Calculations on Li1 O1 (space group Pnma, orthorhombic) with PET-OMAD-S (machine-learned potential) yield a V/N of 8 A^3/atom. In experiments on Li1 O1 (P63/mmc), the volume is 8.37 Å³/atom (diffraction).
Calculations on C1 Ga1 Hf1 Ta1 (space group P3̄m1, trigonal) with hybrid DFT (HSE06) yield a single-crystal elastic constant C33 of 303.9 GPa, a single-crystal elastic constant C44 of 135.2 GPa, a VRH Poisson's ratio of 0.216, a speed of sound (longitudinal, polycrystalline) of 5.347 km s⁻¹, a S-wave velocity of the polycrystalline material of 3.219 km s⁻¹ and a ΘD (elastic) of 428.2 K.